PET-OMat-S (machine-learned potential) predicts that Ag5Pb2O6 in P-31m, #162 (-1.5% (11-20) biaxial strain, out-of-plane dimension fixed) has an energy relative to the unstrained cell of 4.941 meV/atom and a mean in-plane stress, positive in tension of -3.434 GPa.

GGA-PBEsol predicts that CoMnP in P-62m (started as Amm2) has a formation energy of -0.69 eV/atom.

GGA-PBE gives Na2AgSbO4 in P-6m2, #187 a density of states within about 0.2 eV of the Fermi level of 0.232 states/eV per atom.

GGA-PBEsol gives α-Ge3N4 (biaxial ε∥ = +2%, (10-10) plane) a volume of 12.8 Å³/atom.

GGA-PBEsol gives In3Ga3P4Sb2 in P3m1, #156 (at the lattice parameters of In3Ga3As4Sb2) a mean distance to the nearest neighbour of 2.564 Å and a mean distance from the P site to its 4 nearest neighbours of 2.571 Å.

GGA-PBEsol predicts that Ta3Nb3C2N4 in Pm, #6 (biaxial ε∥ = -1%, (010) plane) has a density of states within about 0.4 eV of the Fermi level of 0.237 states/eV per atom.

GGA-PBEsol predicts that TiTaCo6 in P4/mmm, #123 (under uniaxial strain of +1% in the [100] direction) has a lattice constant c of 7.076 Å, a density of 10.72 g/cm³, a mean distance to the nearest neighbour of 2.493 Å, a shortest distance from Co to its first shell of neighbours of 2.482 Å, a longest distance from Co to its first shell of neighbours of 2.544 Å and a mean transverse strain of -0.337 %.

GGA-PBE gives Al2Ga2P3As in Pm (at 0.5 GPa) a theoretical smallest direct gap of 1.397 eV.

GGA-PBE predicts that SnC2Si9 in P3, #143 (biaxial ε∥ = -1%, (0001) plane) has a theoretical smallest direct gap of 1.151 eV.

GGA-PBE predicts that Lu3Pt2CoBi3 in Imm2, #44 has a volume of 24.1 Å³/atom.

GGA-PBE gives MnFePtNi in Pmmm, #47 (remark: not the ground state; doubtful: it relaxed to a cell whose proportions differ from the given one's by over 8%) a volume of 13.2 Å³/atom.

HSE06@PBE gives Cs2PdF6 in Fm-3m (+1% uniaxial strain along [111]) a theoretical band gap of 4.50 eV.

PET-OMAD-S (machine-learned potential) gives hcp Mg (biaxial ε∥ = -1.6%, (11-20) plane) a lowest optical phonon at the zone centre (negative if imaginary) of 135.5 cm⁻¹.

WC predicts that TiWNi2 in P4/mmm, #123 (at the lattice parameters of TiWRu2) has a density of states within about 0.2 eV of the Fermi level of 1.552 states/eV per atom and a mean Fermi velocity of 2.324 10⁵ m/s.

PET-OMat-S (machine-learned potential) predicts that ahrensite (Fe2SiO4) (biaxial ε∥ = -1.5%, (001) plane) has an energy relative to the unstrained cell of 3.811 meV/atom and a mean in-plane stress, positive in tension of -4.234 GPa.

GGA-PBEsol predicts that Ge3ZrTi2O9 in P4/mmm, #123 has a volume of 12.2 Å³/atom.

GGA-PBE gives Ni3GeSi2 in Pmm2 (+2% biaxial strain in the (001) plane, other dimensions held) a mean distance to the nearest neighbour of 2.348 Å, a shortest distance from Ni to its first shell of neighbours of 2.309 Å and a longest distance from Ni to its first shell of neighbours of 2.771 Å.

GGA-PBE gives HfAu2 in I4/mmm, #139 a density of states within about 0.2 eV of the Fermi level of 0.516 states/eV per atom and a mean Fermi velocity of 3.115 10⁵ m/s.

GGA-PBE predicts that InAuO in Cmme, #67 (biaxial ε∥ = -2.25%, (001) plane) has a volume of 21.4 Å³/atom.

r²SCAN gives MgZnSi2O6 in R3, #146 an elastic Debye temperature of 789.8 K.

r²SCAN+rVV10 gives IrPdNi2Si4 in Pm a density of states within about 0.2 eV of the Fermi level of 0.240 states/eV per atom.

r²SCAN gives a sheet of As2Se3 (remark: doubtful: it relaxed to a cell whose proportions differ from the given one's by over 8%) a lowest optical phonon at the zone centre (negative if imaginary) of 24.14 cm⁻¹.

As measured, Cd3TeO6 (P21/c) has a = 5.499, b = 5.639 Å (X-ray diffraction, on the paper's own axes). GGA-PBEsol gives Cd3TeO6 in P21/c, #14 (biaxial ε∥ = -1.5%, (010) plane) a lattice constant a of 5.433 Å, a lattice constant b of 5.745 Å, a lattice constant c of 9.625 Å, a density of 7.506 g/cm³, a mean distance to the nearest neighbour of 2.032 Å and a shortest distance from O to its first shell of neighbours of 1.929 Å.

HSE03 gives a freestanding sheet of B2PN (in-plane εxx = εyy = +1.5%) a theoretical band gap of 2.62 eV.